Q: What does r2SCAN give for Li2Er8H8S9 (P63/mmc)?
A: The mean atomic volume is 15 Å³ per atom.

Task: estimate the r²SCAN+rVV10 result for zinc-blende PSc.
Answer: mean atomic volume 26 Å³ per atom
Measurements on PSc (Fm-3m) find a volume of 18.74 Å³/atom (diffraction).

Q: What does r2SCAN give for AlGa2P3 (#36)?
A: The mean atomic volume is 20 Å³ per atom.

Q: What does r²SCAN+rVV10 give for CaP2Sn2 (#166)?
A: The mean atomic volume is 24 Å³ per atom.

Q: What does r²SCAN+rVV10 give for CuK2P (#63)?
A: The mean atomic volume is 25 Å³ per atom.

Task: estimate the r²SCAN+rVV10 result for O6TeZr2 (#15).
Answer: mean atomic volume 13 Å³ per atom

Q: What does PBEsol give for Co2FeS2Sn2 (#12)?
A: The mean atomic volume is 15 Å³ per atom.

Q: What does r²SCAN+rVV10 give for Al2SrTl2 (#139)?
A: The mean atomic volume is 26 Å³ per atom.